Calculated properties

With MACE-MPA-0 (machine-learned potential), we obtain for IrPtCuAl3 (space group P4mm) a G_Hill of 46.97 GPa, an E_Hill of 129.9 GPa, an elastic stiffness c11 of 201.1 GPa, an elastic stiffness c12 of 169.1 GPa, an elastic stiffness c13 of 177.6 GPa and an elastic stiffness c33 of 223.9 GPa.
With DFT-PBEsol, we obtain for Sr2HfTiO6 (space group Pmm2) a lowest optical phonon frequency at Γ (imaginary shown as negative) of -143.6 cm^-1, a one-third of the trace of the high-frequency dielectric tensor of 5.024 and a directionally averaged long-wavelength refractive index of 2.241.
With PBE+U, we obtain for CaCrTaO5 (space group C2/c) a calculated gap between occupied and unoccupied bands at the sampled k-points (may overestimate the band gap, reported as 0 below 0.1 eV) of 1.47 eV.
Calculations on Bi2RuAlO6 (space group R-3) with TPSS yield a calculated bandgap energy of 0.00 eV.
Calculations on Zr2Fe3Ga (space group P63/mmc) (+2.4% biaxial strain in the (10-10) plane) with DFT-PBEsol yield an average DOS within approximately ±0.4 eV of the Fermi level of 0.736 states/eV per atom, a spin polarization around the Fermi energy of 1.30 %, a maximum local spin moment of 1.622 Bohr magnetons, an E_strain of 15.57 meV per atom and an average in-plane stress (tensile positive) of 7.065 GPa.
With PET-MAD-S 1.6 (machine-learned potential), we obtain for ordered HgS0.5Se0.5 (space group P-4m2) a lowest optical phonon frequency at Γ (imaginary shown as negative) of 26.13 cm^-1.
With DFT (LDA), we obtain for CsMnI3 (cesium manganese iodide) (space group P63/mmc) (shear strain of +1.2% between the [1-100] and [0001] directions) a maximum local spin moment of 4.202 Bohr magnetons, an E_strain of 0.081 meV per atom and a tangential stress of 0.053 GPa. As measured, unstrained CsMnI3 (P63/mmc) has an ordered moment of 3.7 μB (for Mn, at a low temperature, by neutron scattering).
With DFT-PBE, we obtain for NbMo2 (space group P-3m1) (same cell size and shape as WMo2) an average DOS within approximately ±0.2 eV of the Fermi level of 0.511 states/eV per atom and a ⟨vF⟩ of 8.363 10⁵ m/s.